Computed values

r²SCAN predicts that CuGe4S2Se3 [R3m] (remark: doubtful: it relaxed to a cell whose proportions differ from the given one's by over 8%) has a V/N of 22 A^3/atom.
MACE-MPA-0 (machine-learned potential) predicts that Ca4NPSe [Cmcm] has a V/N of 23 A^3/atom.
rev-vdW-DF2 predicts that Ag4SnSb [P4/mmm] has a V/N of 20 A^3/atom.
GGA-PBEsol predicts that ScMgNO [P4/mmm] (at p = 10 GPa) has a V/N of 10 A^3/atom.
SevenNet-l3i5 (machine-learned potential) gives cubic NiAs2 a V/N of 16 A^3/atom. When NiAs2 (Pa-3) is measured, the volume is 16.01 Å³/atom (diffraction).
HSE06 predicts that Rb2KInBr4 (rubidium potassium indium bromide) [P2/m] has a V/N of 40 A^3/atom.
GGA-PBEsol predicts that LuScNb2O8 (lutetium scandium niobium oxide) [I-4m2] has a V/N of 13 A^3/atom.
PET-MAD-S 1.6 (machine-learned potential) gives rhombohedral NbKO3 [R3m] (+3% uniaxial strain parallel to [11-20]) a V/N of 13 A^3/atom. Experimentally, unstrained NbKO3 (P4mm) has a volume of 12.98 Å³/atom (diffraction).
MACE-MPA-0 (machine-learned potential) predicts that ordered InSn0.5Ge0.5Se2 [P2/m] has a V/N of 26 A^3/atom.
r²SCAN+SOC gives BaSrSnS4 (barium strontium tin sulfide) [Ama2] a V/N of 29 A^3/atom.
LDA gives Zn2CdSeTe2 [P2] (+1.2% uniaxial strain parallel to [010]) a V/N of 25 A^3/atom.
r²SCAN+D3(BJ) predicts that Li2ZrCl6 (lithium zirconium chloride) [R-3] has a V/N of 22 A^3/atom.
r²SCAN+SOC predicts that ordered Al0.5In0.5GaNAs [Pm] (biaxially strained by +4.5% in the (001) plane) has a V/N of 18 A^3/atom.
r²SCAN gives ordered CdSe0.5Te0.5 [R-3m] a V/N of 26 A^3/atom.
optB88-vdW gives ZrSe (zirconium selenide) [P4/nmm] a V/N of 21 A^3/atom.
r²SCAN gives Fe2O5 (iron oxide) [C2/m] (remark: not the ground state; doubtful) a V/N of 10 A^3/atom.